Task: estimate the HSEsol result for orthorhombic TiZr2HfN4 (space group Pmm2) (remark: doubtful: it includes the strain energy of another functional's geometry).
Answer: total-energy difference E − E(ordered Pmmm) -9.577 meV atom⁻¹

Task: estimate the rVV10 result for triclinic C30H36Br2N2S4 (space group P-1) (remark: without LO-TO splitting).
Answer: highest phonon wavenumber at q = 0 (without LO–TO splitting) 3120 cm-1

Q: What does GGA-PBEsol give for Ga6P3AsSb2 (space group P3m1)?
A: The formation energy per atom is -0.23 eV atom⁻¹.

Q: What does r²SCAN give for monoclinic ZrGe2Si3N8 (space group Cc)?
A: The static k value is 9.4.

Task: estimate the rVV10 result for triclinic C26H26S2 (space group P-1).
Answer: volume 9.1 Å3/atom
Experimentally, it has a volume of 9.44 Å³/atom (120 K, diffraction).

Q: What does HSE give for rhombohedral LiCuPdLa (space group R3m) (remark: without LO-TO splitting)?
A: The highest phonon wavenumber at q = 0 (without LO–TO splitting) is 400 cm-1.

Task: estimate the PET-OMat-S+D3(BJ) (machine-learned potential) result for orthorhombic Ga3In2As5 (space group Imm2).
Answer: formation energy per atom -0.23 eV atom⁻¹

Task: estimate the TASK result for trigonal Nb3WS4Se2Te2 (space group P3m1).
Answer: calculated band gap Eg 0.00 eV

Task: estimate the LDA result for orthorhombic selenious anhydride (space group Pmc2_1) (-1% biaxial strain in the (010) plane).
Answer: volume 12.9 Å3/atom
Experiment gives unstrained SeO2 (P42/mbc) a volume of 14.58 Å³/atom (139 K, diffraction).

Task: estimate the GGA-PBEsol result for orthorhombic BiCu2BSe4 (space group Ama2).
Answer: formation energy per atom -0.06 eV atom⁻¹

Q: What does r²SCAN give for trigonal Zn4Mg4Se7Te (space group P3m1)?
A: The hole effective mass mh* harmonically averaged over directions is 0.484 m_e.

Q: What does r²SCAN give for tetragonal Pd2Co2GeSi (space group P4mm) (remark: doubtful)?
A: The formation energy per atom is -0.06 eV atom⁻¹.

Q: What does r²SCAN give for tetragonal Pd5MnCd4 (space group P4/mmm) (spins alternating (110) planes)?
A: The average DOS within approximately ±0.4 eV of the Fermi level is 0.286 states/eV per atom and the maximum atom-resolved spin moment is 4.007 Bohr magnetons.

Task: estimate the GGA-PBEsol result for trigonal Pt2RhFe3 (space group P3m1).
Answer: formation energy per atom 0.09 eV atom⁻¹

Task: estimate the HSE12s result for tetragonal Ru2ZrN (space group P4/nmm) (on the lattice of ZrNb2N).
Answer: calculated band gap Eg 0.00 eV

Task: estimate the GGA-PBEsol result for hexagonal LuSeH (space group P-6m2).
Answer: median photon energy hν for optical transitions 5.042 eV

Q: What does AM05 give for Cd6S2SeTe3 (space group Cm) (+2% biaxial strain in the (001) plane)?
A: The me* is 0.06 m_e.

Q: What does sX-LDA give for monoclinic SrBaO4 (space group C2/m) (at 8 GPa)?
A: The onset of the high-absorption region (α ≥ 10/μm) is 7.715 eV, the reflectance at 589 nm is 9.523 %, the n(589 nm) is 1.893, the imaginary part of the refractive index at 589 nm is 0.000, the n(193 nm) is 2.115 and the imaginary part of the refractive index at 193 nm is 0.034.

Q: What does GGA-PBEsol give for rhombohedral GaRuCl6 (space group R-3) (+1.5% biaxial strain in the (0001) plane)?
A: The average DOS within approximately ±0.2 eV of the Fermi level is 0.546 states/eV per atom, the spin polarization ratio near the Fermi energy is -59.09 %, the maximum atom-resolved spin moment is 0.624 Bohr magnetons, the ΔE vs. the undeformed cell is 1.688 meV atom⁻¹ and the average in-plane stress (σxx + σyy)/2 (tensile > 0) is 0.865 GPa.

Task: estimate the HSE result for rhombohedral CdInSb (space group R3m).
Answer: calculated band gap Eg 0.00 eV

Task: estimate the r²SCAN result for monoclinic Al5IrNi2Co2 (space group P2/m).
Answer: formation energy per atom -0.72 eV atom⁻¹

Q: What does SevenNet-l3i5 (machine-learned potential) give for orthorhombic Fe3C2 (space group Cmcm)?
A: The lowest q = 0 optical phonon frequency ν_opt (minus sign if imaginary) is 104.7 cm-1.

Task: estimate the HSE result for trigonal Cd3CaSe2Te2 (space group P3m1).
Answer: me* 0.16 m_e

Task: estimate the SevenNet-l3i5 (machine-learned potential) result for orthorhombic Cd2Mg2CsAs3 (space group Pmmm).
Answer: lowest q = 0 optical phonon frequency ν_opt (minus sign if imaginary) 29.38 cm-1

Q: What does AM05 give for hexagonal PdMnP (space group P-62m) (spins 120° order)?
A: The average DOS within approximately ±0.2 eV of the Fermi level is 0.601 states/eV per atom, the maximum atom-resolved spin moment is 2.999 Bohr magnetons and the energy relative to the ferromagnetically initialized state is 12.70 meV per Mn atom.

Q: What does GGA-PBEsol give for CrRh3 (space group Pm-3m) (+2% biaxial strain in the (001) plane)?
A: The density ρ is 11.20 g/cc, the mean nearest-neighbour (NN) spacing is 2.649 Å, the minimum distance from Rh to its nearest neighbors is 2.649 Å, the distance from Rh to its farthest first-shell neighbor is 2.697 Å and the out-of-plane strain normal to (001) is -1.654 %.

Task: estimate the r²SCAN result for orthorhombic ZnBa2O3 (space group Immm) (+1% uniaxial strain along [100]).
Answer: ΔE vs. the undeformed cell 0.424 meV atom⁻¹ and uniaxial stress σ (positive in tension) 0.941 GPa

Task: estimate the GGA-PBEsol result for LaTlSe2 (space group R-3m).
Answer: bulk elastic modulus 40 GPa

Q: What does vdW-DF-C09 give for B1 indium mononitride (at 1 GPa)?
A: The volume is 12.8 Å3/atom.
Measurements on InN (P63mc) at ambient pressure find a volume of 15.39 Å³/atom (diffraction).

Task: estimate the r²SCAN result for tetragonal Pd5Fe (space group P4/mmm).
Answer: volume 14.5 Å3/atom

Q: What does rVV10 give for orthorhombic C4H11NO2Se (space group Pmn2_1)?
A: The me* is 1.02 m_e.

Task: estimate the r2SCAN+rVV10 result for monoclinic MnGeCl4 (space group C2/m).
Answer: formation energy per atom -1.28 eV atom⁻¹